First-principles data

rocksalt KF
functional: r2SCAN+D3
elastic modulus C33: 84.4 GPa
elastic modulus C44: 12.0 GPa
elastic modulus C66: 12.0 GPa
lab value: C44 = 12.5 GPa (cubic, single crystal, 298 K)

312 MAX phase Ti₃GeC₂
functional: BLYP
elastic modulus C33: 290 GPa
elastic modulus C44: 106 GPa
elastic modulus C66: 117 GPa

orthorhombic NiSO₄ (Cmcm)
functional: BLYP
lattice parameter a: 5.243 Å
lattice constant b: 8.075 Å
cell length c: 6.557 Å
lab value: a = 5.155, b = 7.842, c = 6.338 Å (diffraction, on the paper's own axes)

orthorhombic HfAu₃ (Pmmn)
functional: LAK
lattice parameter a: 4.887 Å
lattice constant b: 6.218 Å
cell length c: 4.990 Å

famatinite-type Cu₃SbSe₄
functional: RPBE
orientation-averaged shear modulus G: 19.6 GPa
polycrystalline Young's modulus E: 52.0 GPa
effective isotropic Poisson ratio: 0.328
elastic modulus C11: 68.2 GPa
elastic modulus C12: 41.9 GPa
elastic modulus C13: 41.7 GPa
lab value: shear modulus = 19 GPa (298 K), Young's modulus = 53 GPa (298 K), Poisson's ratio = 0.3 (polycrystal, 96.6% dense, 295 K, from measured sound velocities)

paraelectric SbSI
functional: AM05
orientation-averaged shear modulus G: 5.31 GPa
polycrystalline Young's modulus E: 12.2 GPa
effective isotropic Poisson ratio: 0.152
elastic modulus C11: 9.7 GPa
elastic modulus C12: 0.9 GPa
elastic modulus C13: 1.0 GPa

rhombohedral B₆O (R3̄m)
functional: revPBE+D3
lattice parameter a: 5.358 Å
cell length c: 12.187 Å
lab value: a = 5.374, c = 12.331 Å (diffraction)

orthorhombic ZrSi₂ (Cmcm)
functional: vdW-DF-cx
elastic modulus C33: 288 GPa
elastic modulus C44: 111 GPa
elastic modulus C66: 114 GPa

NaBH4 (P42/nmc)
functional: optB86b-vdW
remark: in the model cell's axes, which needn't be the real crystal's
elastic modulus C11: 43.1 GPa
elastic modulus C12: 8.3 GPa
elastic modulus C13: 11.1 GPa
elastic modulus C33: 47.3 GPa
elastic modulus C44: 9.4 GPa
elastic modulus C66: 9.2 GPa

monoclinic CrS (C2/c)
functional: PBE0
volume: 17.5 Å^3/atom
lab value: CrS (P63/mmc): volume = 14.81 Å³/atom (diffraction)

K2WO4 (C2/m)
functional: RPBE
lattice parameter a: 12.840 Å
lattice constant b: 6.465 Å
cell length c: 7.893 Å
∠(a, c): 116.10 degrees
lab value: a = 12.39, b = 6.105, c = 7.56 Å (crystal structure determination, on the paper's own axes)

CsCeCdSe3 (Cmcm), on the r2SCAN+rVV10 structure
functional: r2SCAN0
calculated smallest direct band-gap energy Eg,dir: 4.07 eV
lab value: band gap = 2.4 eV (orthorhombic)

hexagonal Y₅Pb₃ (P6₃/mcm)
functional: revTPSS
magnetization M: 0.00 μ_B/atom

cubic CeN (Fm3̄m)
functional: BEEF-vdW
lattice parameter a: 5.116 Å
lab value: a = 5.01 Å (NaCl type, structure type probable)

cubic Cs₂SnI₆ (Fm3̄m), on the r2SCAN+rVV10 structure
functional: G0W0 and the Wannier-Mott model, for the lowest exciton, which may be dark or indirect
remark: with the binding by the Wannier–Mott model
calculated optical bandgap: 1.45 eV

hexagonal Pd2Ge (P-62m)
functional: revTPSS
magnetization M: 0.00 μ_B/atom